Compound; Symmetry; System; Method; Result; experiment
hexagonal TaSiC2; P63mc; -; r2SCAN; D(E) averaged from about 0.4 eV below to about 0.4 eV above EF 0.325 states/eV per atom; -
tetragonal BaFe2As2; I4/mmm; -; CHGNet 0.3.0 (machine-learned potential); volume per atom 20.1 Å3/atom; volume = 20.43 Å³/atom (293 K, diffraction)
rhombohedral Sc2YLaO6; R3; -; PBEsol; volume per atom 14.3 Å3/atom; -
6H-cadmium iodide; P-3m1; -; LDA; volume per atom 32.8 Å3/atom; CdI2 (P3m1): volume = 35.47 Å³/atom (diffraction)
orthorhombic MoW2NbSe8; Pmm2; -; GFN1-xTB (tight binding); D(E) averaged from about 0.4 eV below to about 0.4 eV above EF 0.387 states/eV per atom; -
ZrO2 (zirconia); -; thin (100)-oriented layer, ca. 10 Å thick, outermost oxygen exchanged for sulfur; HSE06@PBE; IP 7.20 eV; -
monoclinic HfGeSi4N8; Pm; -; GFN1-xTB (tight binding); "directionally averaged hole effective mass (harmonic mean) 2.958 m₀; Hill-averaged shear modulus GH 32.56 GPa; aggregate Young's modulus Y (VRH) 91.28 GPa; highest Γ-point phonon frequency of the simulation cell 991.7 1/cm; Poisson's ratio (Voigt–Reuss–Hill average) 0.402; isotropic aggregate VP 6.582 km/s"; -
NiAl2; I4/mmm; neutral C interstitial, 27-atom cell; PBEsol; D(E) averaged from about 0.4 eV below to about 0.4 eV above EF 0.334 states/eV per atom; -
PtPdCo2Si3Ge; Pm; -; PBE; "crystallographic density Dx 8.661 g/cm^3; mean nearest-neighbour (NN) spacing 2.350 angstrom; a-axis length 5.339 angstrom; lattice parameter b 3.446 angstrom; cell length c 6.005 angstrom; angle between the a and c axes of the conventional cell 90.80 degrees"; -
monoclinic VCsAs2Te7; C2; (100) slab, 5.3 Å slab; PBE; electron affinity 4.44 eV; -
MnO; -; (001) film, about 11 Å thick, with Mg for the outermost Mn; PW91; "D(E) averaged from about 0.2 eV below to about 0.2 eV above EF 0.259 states/eV per atom; spin polarization near the Fermi level 34.60 %; maximum local spin moment 4.424 μB"; -
tetragonal MoWSi4; P4/mmm; (110) slab, 6.8 Å slab; LDA; workfunction 4.49 eV; -
hexagonal Ti2Zr; P6/mmm; (10-10) slab, 4.0 Å slab; PBEsol; D(E) averaged from about 0.2 eV below to about 0.2 eV above EF 2.596 states/eV per atom; -
orthorhombic GaIn4PAs4; Imm2; (010) slab, 6.3 Å slab; SevenNet-0 (machine-learned potential); surface energy per unit area 0.45 J m-2; -
rhombohedral Al3AuHf2; R-3m; Al_Hf^{0}, supercell size: 24 atoms; LDA; D(E) averaged from about 0.4 eV below to about 0.4 eV above EF 0.540 states/eV per atom; -
AlSb; F-43m; (110) surface, 13.1 Å film; HSEsol; electron affinity 4.12 eV; electron affinity = 3.65 eV (single crystal, (110) face, photoelectric threshold minus gap)